Simulation summary

crystal & symmetry & system & theory & remark & result & lab value \\
\hline
TaNO & C2/m, No. 12 & +0.75% uniaxial strain along [010] & PBEsol & - & cell length a 13.01 Å; lattice parameter b 3.895 Å; c lattice constant 6.690 Å; D_calc 8.671 g cm⁻³; average nearest-neighbor distance 1.950 Å; d_min(N–first shell) 1.917 Å & TaNO (C2/m): a = 12.931, b = 3.874, c = 6.698 Å (powder X-ray diffraction, on the paper's own axes) \\
NaBiO2 & C2/c, No. 15 & -1.5% uniaxial strain along [001] & PBE+D4 & - & atomic volume 15.3 Å³ per atom & unstrained NaBiO2 (C2/c): volume = 15.60 Å³/atom (diffraction) \\
WO3 (tungsten trioxide) & Pm-3m, No. 221 & - & GW (G0W0 from LDA) & - & calculated band gap 1.22 eV & WO3 (phase not stated): band gap = 2.6 eV (direct) \\
ScBiSb2Se2Te4 & - & sheet, +1.5% uniaxial strain along a shortest lattice vector & PBE & - & cell length a 4.252 Å; lattice parameter b 7.376 Å; average nearest-neighbor distance 2.855 Å; vertical distance between the top and bottom atoms 7.101 Å; d_min(Se–first shell) 2.706 Å; largest Se–ligand distance in the first coordination shell 3.366 Å & - \\
ZrPt & Pm-3m, No. 221 & - & MACE-MPA-0 (machine-learned potential) & without LO-TO splitting & top zone-centre optical mode 88 cm⁻¹ & - \\
ZnSiO3 (zinc metasilicate) & R32, No. 155 & - & PBEsol & - & G_VRH 87.36 GPa; Young's modulus (Voigt–Reuss–Hill average) 232.8 GPa; stiffness matrix element C11 367.1 GPa; stiffness matrix element C12 219.3 GPa; stiffness matrix element C13 119.2 GPa & - \\
NbCoSi & P-62m, No. 189 & +1.12% shear strain between [0001] and [1-100] & PET-OMat-S (machine-learned potential) & - & E_strained − E_unstrained 0.693 meV per atom; shear stress 1.472 GPa & - \\
K2MgFeF6 & Cmmm, No. 65 & - & r2SCAN & - & magnetic moment per atom 0.40 μB/atom & - \\
Heusler VNi2Sn & Fm-3m & - & PBEsol & not the ground state & DOS within ~0.2 eV of EF 1.146 states/eV per atom; average electron speed at the Fermi level 2.027 10⁵ m/s; spin polarization P close to the Fermi level 47.88 %; max. atomic spin moment ms 0.590 μB & - \\
Na2BiVO6 & R3 & - & PBEsol & - & formation enthalpy -1.62 eV per atom & - \\
rutile nickel fluoride & P42/mnm, No. 136 & -1.6% biaxial strain in the (001) plane & r2SCAN & - & CBM effective mass 2.18 m_e & - \\
InGaAl2O6 & Cm, No. 8 & - & SevenNet-0 (machine-learned potential) & - & G_VRH 49.52 GPa; Young's modulus (Voigt–Reuss–Hill average) 133.5 GPa & - \\
CuInPI & I212121 & +3% shear strain between [010] and [001] & revPBE & doubtful: the differences between the cells may be largely numerical noise or rounding & CBM effective mass 0.07 m_e & - \\
laurite (ruthenium disulfide) & - & at 3 GPa & GLLB-SC & doubtful & hole effective mass (harmonic mean over directions) 1.020 m_e & - \\
Fe3Co3Si2 & R3m, No. 160 & - & BLYP & - & DOS within ~0.2 eV of EF 0.504 states/eV per atom; spin polarization P close to the Fermi level -16.40 %; max. atomic spin moment ms 2.719 μB & - \\
neighborite (sodium magnesium fluoride) & - & - & PBEsol & - & calculated band gap 6.87 eV & - \\